OFR2 gives Hf2Ti2CN3 [Pmmm] an electronic DOS in a window of about ±0.2 eV centered on the Fermi energy of 0.346 states/eV per atom.
DFT-PBEsol predicts that Cs$_{2}$Y$_{2}$MgCdSe$_{6}$ [Amm2, #38] has an incompressibility of 24 GPa.
optB86b-vdW predicts that Mo$_{2}$Si [I4/mcm, #140] has an electronic DOS in a window of about ±0.2 eV centered on the Fermi energy of 0.784 states/eV per atom.
DFT-PBEsol gives CuWS$_{4}$ [P2/c, #13] a frequency of the lowest Γ-point optical mode (negative values denote imaginary frequencies) of -76.05 cm^-1.
rev-vdW-DF2 gives 2H-SnS2 [P-3m1] (at 3 GPa) (remark: without LO-TO splitting) a highest optical phonon frequency at Γ of 332 cm^-1. As measured, SnS2 (P-3m1) at ambient pressure has a highest zone-centre phonon of 339 cm⁻¹ (single crystal, room-temperature far-infrared reflectivity).
DFT-PBEsol gives Ca$_{4}$SnGeP$_{4}$ [Cm, #8] a volume per atom of 22.8 A^3/atom.
DFT-PBEsol gives PdTl$_{2}$F$_{6}$ [Fm-3m, #225] a frequency of the lowest Γ-point optical mode (negative values denote imaginary frequencies) of 39.05 cm^-1, a ⟨ε$_{∞}$⟩ of 3.135, an orientationally averaged refractive index in the long-wavelength limit of 1.770 and a refractive index difference n$_{e}$ − n$_{o}$ of 0.000.
evGW0@r2SCAN gives SrPbSb$_{2}$O$_{4}$Cl$_{2}$ [Amm2, #38] a calculated band gap of 4.15 eV.
DFT-HSE06 gives MAX-phase Ti$_{2}$CGe (+1% biaxial strain in the (10-10) plane) an electronic DOS in a window of about ±0.2 eV centered on the Fermi energy of 0.296 states/eV per atom, a strain energy E$_{s}$ of 3.203 meV atom⁻¹ and an average in-plane stress (tensile positive) of 3.843 GPa.
DFT-HSE06 gives FeGaSi [F-43m] (remark: doubtful: a missing or small moment may come from starting with too little spin, or none) an electronic DOS in a window of about ±0.2 eV centered on the Fermi energy of 0.633 states/eV per atom and a Fermi-surface average of v$_{F}$ of 5.659 10⁵ m/s.
DFT-r2SCAN gives TaVN$_{2}$ [Pmm2, #25] a volume per atom of 9.7 A^3/atom.
DFT-PBEsol predicts that CuGeSbTe [R3m, #160] has a frequency of the lowest Γ-point optical mode (negative values denote imaginary frequencies) of 38.91 cm^-1.
DFT-r2SCAN predicts that Ba$_{3}$La$_{3}$AlGa$_{2}$Si$_{3}$ [C2, #5] has a formation enthalpy of -0.55 eV per atom.
DD-RSH-CAM predicts that Au$_{2}$HgSiSSe$_{3}$ [Cm, #8] (on the lattice of Ag2HgSiSSe3) has a calculated E$_{g}$^dir of 1.462 eV.
HSE06+BSE gives GeSiO$_{4}$ [Cmmm, #65] (at 3 GPa) a real part of the complex refractive index at 589 nm with excitonic effects of 1.921.
BLYP gives Al3BP3Sb [P3m1] a volume per atom of 21.9 A^3/atom.
MACE-MPA-0 (machine-learned potential) predicts that Rb$_{3}$CuI$_{2}$ [Immm, #71] (+0.5% biaxial strain in the (001) plane) has a frequency of the lowest Γ-point optical mode (negative values denote imaginary frequencies) of 29.90 cm^-1.
DFT-HSE06 gives PtPbSeTe [Amm2, #38] a calculated band gap of 0.00 eV.
rVV10 predicts that Au$_{4}$S$_{4}$IBr$_{3}$ [P1, #1] (remark: doubtful: the gap is so narrow that the bands may be inverted) has a hole effective mass (harmonic mean over directions) of 1.501 m₀.
DFT-PBEsol predicts that Ge4RuP4 [P1] (-3% biaxial strain in the (001) plane) has a calculated band gap of 1.03 eV.
DFT (LDA) gives tetragonal PbTiO3 [P4mm] a ⟨ε$_{∞}$⟩ of 6.574, an orientationally averaged refractive index in the long-wavelength limit of 2.564 and a refractive index difference n$_{e}$ − n$_{o}$ of -0.094. Experimentally, it has an electronic permittivity of 6.25 and a refractive index of 2.75 (tetragonal, at 589 nm).
DFT-r2SCAN gives SrPt$_{2}$ZnCd [I-4m2, #119] a crystal density of 10.25 g/cc, a mean nearest-neighbour distance of 2.766 Å, a unit cell dimension a of 4.257 Å, a c of 11.72 Å and an avg. NN distance at the Cd site (8 neighbors) of 2.847 Å.
DFT-r2SCAN gives Cu3BiSe4 [P-43m] a volume per atom of 23.4 A^3/atom.
DFT-r2SCAN gives Cs$_{2}$HfBr$_{5}$I [I4mm, #107] (-2% uniaxial strain along [110]) (remark: without LO-TO splitting) a highest optical phonon frequency at Γ of 196 cm^-1.